Computed values

DFT-HSE06 run on tetragonal ScCrC2 (scandium chromium carbide) [P4/nmm, no. 129] finished: DOS near E_F (about ±0.2 eV) = 0.371 states/eV per atom, G_H = 105.6 GPa, Young's modulus (Voigt–Reuss–Hill average) = 272.6 GPa, elastic stiffness coefficient c11 = 321.1 GPa, elastic stiffness coefficient c12 = 222.4 GPa, elastic stiffness coefficient c13 = 91.86 GPa
AM05 run on A15 V3Au, [001] axis strained by +1%, remaining dimensions unchanged finished: DOS near E_F (about ±0.2 eV) = 1.813 states/eV per atom
DFT-HSE06 run on C11b NbSi2 [I4/mmm], +6.75% shear strain between [100] and [001] finished: DOS near E_F (about ±0.2 eV) = 0.246 states/eV per atom, mean Fermi speed = 8.474 10⁵ m/s
DFT-PBEsol run on monoclinic intermetallic Fe5Co3NiPd [Cm, no. 8] finished: DOS near E_F (about ±0.2 eV) = 0.819 states/eV per atom, spin polarization around the Fermi energy = -62.36 %, maximum local spin moment = 2.766 μ_B
DFT-r2SCAN run on Sc2Nb2Fe2SiGe3 [Cm], +1.5% biaxial strain in the (100) plane finished: DOS near E_F (about ±0.2 eV) = 0.660 states/eV per atom, energy relative to the unstrained structure = 5.792 meV/atom, average in-plane normal stress (+ tensile, − compressive) = 3.794 GPa
optB88-vdW run on orthorhombic Cu3 Mn1 S2 Se2 [Cmm2, no. 35] finished: DOS near E_F (about ±0.2 eV) = 0.377 states/eV per atom, spin polarization around the Fermi energy = 97.69 %, maximum local spin moment = 2.408 μ_B
DFT-PBEsol run on orthorhombic intermetallic NbRuCoPt [Pmmm, no. 47], (001) in-plane biaxial strain of -1.5% finished: DOS near E_F (about ±0.2 eV) = 0.637 states/eV per atom, mean Fermi speed = 4.221 10⁵ m/s, energy relative to the unstrained structure = 10.23 meV/atom, average in-plane normal stress (+ tensile, − compressive) = -8.066 GPa
LDA (VWN) run on AlB2-type PuB2 [P6/mmm], +3% uniaxial strain along [0001] (remark: not the ground state) finished: DOS near E_F (about ±0.2 eV) = 1.894 states/eV per atom, mean Fermi speed = 1.308 10⁵ m/s, spin polarization around the Fermi energy = 73.73 %, maximum local spin moment = 3.738 μ_B
DFT-PBEsol run on orthorhombic intermetallic Sc3Ni [Cmcm, no. 63], (001) in-plane biaxial strain of -3% finished: DOS near E_F (about ±0.2 eV) = 1.361 states/eV per atom, energy relative to the unstrained structure = 12.93 meV/atom, average in-plane normal stress (+ tensile, − compressive) = -3.695 GPa
vdW-DF-cx run on Ru2CuAl6 [C2/m], -1.2% uniaxial strain along [100] finished: DOS near E_F (about ±0.2 eV) = 0.212 states/eV per atom, energy relative to the unstrained structure = 1.513 meV/atom, uniaxial stress (tension positive) = -2.817 GPa
DFT (LDA) run on tetragonal intermetallic BaMg2LaCo [P4/mmm, no. 123] finished: DOS near E_F (about ±0.2 eV) = 0.772 states/eV per atom
DFT (LDA) run on tetragonal KCo2Se2 (potassium cobalt selenide) [I4/mmm, no. 139] finished: DOS near E_F (about ±0.2 eV) = 0.873 states/eV per atom, spin polarization around the Fermi energy = 27.65 %, maximum local spin moment = 0.635 μ_B, E_MCA (positive: easy axis, negative: easy plane) = -0.172 meV/atom, uniaxial magnetocrystalline anisotropy constant K_u (positive for easy axis) = -1.535 MJ/m³, μ_orb of the most magnetic element = 0.017 μ_B [observed: ordered moment = 0.6 μB (for Co, give or take 0.1, at 3.5 K, by neutron diffraction, on a powder)]
DFT-HSE06 run on tetragonal intermetallic YFeGa5 [P4/mmm, no. 123] finished: DOS near E_F (about ±0.2 eV) = 0.302 states/eV per atom
r2SCAN-L run on tetragonal intermetallic Ru2CoPt4Cu [P4/mmm, no. 123], (001) in-plane biaxial strain of -1% finished: DOS near E_F (about ±0.2 eV) = 0.949 states/eV per atom, spin polarization around the Fermi energy = -17.69 %, maximum local spin moment = 1.980 μ_B
DFT-PBEsol run on tetragonal Ni2C (nickel carbide) [P42/mnm, no. 136] finished: DOS near E_F (about ±0.2 eV) = 0.365 states/eV per atom
MS-PBEl run on orthorhombic intermetallic RhPd3 [Pmmn, no. 59] (remark: doubtful: the run may have ended in a false, metastable or unconverged electronic or spin state) finished: DOS near E_F (about ±0.2 eV) = 2.134 states/eV per atom, maximum local spin moment = 0.001 μ_B
r2SCAN+D3(BJ)-ATM run on Hf3Ru4Zn [R-3m], +1% biaxial strain in the (0001) plane finished: DOS near E_F (about ±0.2 eV) = 0.450 states/eV per atom, energy relative to the unstrained structure = 3.417 meV/atom, average in-plane normal stress (+ tensile, − compressive) = 3.488 GPa
MS-PBEl run on VCu2Ge [I4/mmm], -1% uniaxial strain along [110] finished: DOS near E_F (about ±0.2 eV) = 0.825 states/eV per atom, mean Fermi speed = 3.562 10⁵ m/s
DFT (LDA) run on tetragonal intermetallic VW2 [I4/mmm, no. 139], lattice fixed to that of VMn2 finished: DOS near E_F (about ±0.2 eV) = 0.416 states/eV per atom, mean Fermi speed = 9.676 10⁵ m/s
rev-vdW-DF2 run on LaIrPb2 [Cmcm] finished: DOS near E_F (about ±0.2 eV) = 0.623 states/eV per atom
mBEEF run on trigonal intermetallic RhAgNiAl5 [P3m1, no. 156] finished: DOS near E_F (about ±0.2 eV) = 0.227 states/eV per atom
OFR2 run on MgZrCo2 [Fm-3m], +3% biaxial strain in the (110) plane finished: DOS near E_F (about ±0.2 eV) = 0.395 states/eV per atom, mean Fermi speed = 3.079 10⁵ m/s
rev-vdW-DF2 run on hexagonal ZrGe2 (zirconium digermanide) [P6222, no. 180] finished: DOS near E_F (about ±0.2 eV) = 0.432 states/eV per atom
DFT-PBEsol run on tetragonal intermetallic Ba5In [P4/mmm, no. 123] finished: DOS near E_F (about ±0.2 eV) = 1.500 states/eV per atom, G_H = 6.90 GPa, Young's modulus (Voigt–Reuss–Hill average) = 16.95 GPa, elastic stiffness coefficient c11 = 24.12 GPa, elastic stiffness coefficient c12 = 3.23 GPa, elastic stiffness coefficient c13 = 7.57 GPa